Formula & Symmetry & Case & Theory & Result & experiment \\
\hline
trigonal potassium germanium fluoride & - & +2.4% (0001) biaxial strain & GGA-PBEsol & a 5.764 angstrom; lattice constant c 4.584 angstrom; mass per unit volume 3.334 g/cc; mean NN distance 2.058 angstrom; shortest center-to-vertex distance in the F coordination polyhedron 1.823 angstrom; maximum distance from F to its first-shell neighbors 1.823 angstrom & unstrained K2GeF6 (J1_13 type, P-3m1): a = 5.63, c = 4.66 Å; unstrained K2GeF6 (P-3m1): density = 3.32 g/cm³ \\
C4H20Cl6Ir2O6 & P-1, no. 2 & -0.8% (001) biaxial strain & r²SCAN+D3(BJ) & a 7.042 angstrom; unit cell dimension b 7.324 angstrom; lattice constant c 8.604 angstrom; mass per unit volume 3.065 g/cc; mean NN distance 1.287 angstrom; shortest center-to-vertex distance in the H coordination polyhedron 0.979 angstrom & C4H20Cl6Ir2O6 (P-1): a = 7.144, b = 7.488, c = 8.636 Å (single crystal, 100 K, single-crystal X-ray diffraction, on the paper's own axes) \\
CsTlSe & P4/nmm, no. 129 & - & HSE & a 5.237 angstrom; lattice constant c 8.633 angstrom; mass per unit volume 5.838 g/cc; mean NN distance 3.401 angstrom & - \\
MgZnSSe & P2/m, no. 10 & P = 9 GPa & r²SCAN & a 6.256 angstrom; unit cell dimension b 3.607 angstrom; lattice constant c 6.263 angstrom; mass per unit volume 5.005 g/cc; mean NN distance 2.531 angstrom & - \\
Mg2AlBiO6 & R3, no. 146 & - & GGA-PBEsol & a 5.175 angstrom; lattice constant c 13.79 angstrom; mass per unit volume 5.929 g/cc; mean NN distance 1.972 angstrom & - \\
cadmium diarsenide & I4_122, no. 98 & -1% (110) biaxial strain & HSE & a 8.043 angstrom; lattice constant c 4.654 angstrom; mass per unit volume 5.787 g/cc; mean NN distance 2.521 angstrom; shortest center-to-vertex distance in the Cd coordination polyhedron 2.703 angstrom; maximum distance from Cd to its first-shell neighbors 2.716 angstrom & unstrained CdAs2 (I4122): a = 7.954, c = 4.678 Å; unstrained CdAs2 (tetragonal, I4122): density = 5.88 g/cm³ \\
CsRbK2Sr4Bi4 & I4mm & - & r²SCAN & a 8.116 angstrom; lattice constant c 17.43 angstrom; mass per unit volume 4.289 g/cc; mean NN distance 3.474 angstrom; shortest center-to-vertex distance in the K coordination polyhedron 3.638 angstrom; maximum distance from K to its first-shell neighbors 3.638 angstrom & - \\
ferric niobate & P-1, no. 2 & - & PBE+U & a 3.894 angstrom; unit cell dimension b 6.633 angstrom; lattice constant c 6.776 angstrom & - \\
La5As4Bi & I4/mmm, no. 139 & - & r²SCAN & a 4.455 angstrom; lattice constant c 31.41 angstrom; mass per unit volume 6.408 g/cc; mean NN distance 3.082 angstrom; shortest center-to-vertex distance in the Bi coordination polyhedron 3.150 angstrom; maximum distance from Bi to its first-shell neighbors 3.290 angstrom & - \\
Mo3Cr5 & P4/mmm, no. 123 & - & GGA-PBEsol & a 2.945 angstrom; lattice constant c 11.78 angstrom; mass per unit volume 8.906 g/cc; mean NN distance 2.533 angstrom & - \\
GaCl3 & P21/c & at 8 GPa & rev-vdW-DF2 & a 5.519 angstrom; unit cell dimension b 9.533 angstrom; lattice constant c 5.919 angstrom; mass per unit volume 3.763 g/cc; mean NN distance 2.178 angstrom; mean Ga-site bond distance (CN = 4) 2.245 angstrom & GaCl3 (triclinic, P-1) at ambient pressure: density = 2.47 g/cm³ \\
Pu2InGa & P4/mmm, no. 123 & - & GGA-PBEsol & a 4.281 angstrom; lattice constant c 4.766 angstrom; mass per unit volume 12.79 g/cc; mean NN distance 3.027 angstrom & - \\